Simulation summary

V2HfMoSe8 (space group Cmmm) by HSE06 → magnetic moment per atom 0.33 μB/atom
TaAlCo₆ (space group #187) by r2SCAN → ρ 10.00 g/cm^3, mean nearest-neighbour (NN) spacing 2.483 Å, a 5.074 Å, c-axis length 4.182 Å, ⟨d_NN⟩ (Al site, 12-fold coordination) 2.549 Å
LuTaO₄ (space group #115) by LDA → lowest q = 0 optical phonon frequency ν_opt (minus sign if imaginary) -130.6 1/cm, one-third of the trace of the high-frequency dielectric tensor 5.884, n_∞ (orientational average) 2.426, birefringence n_∥ − n_⊥ relative to the optic axis -0.269; vs experiment: LuTaO4 (M'-type fergusonite, P2/a, P2/c): electronic permittivity = 4.18 (ceramic, 300 K, infrared reflectivity fit)
stannite CuZn₂GaSe₄ by PBE → mean atomic volume 23.2 Å^3/atom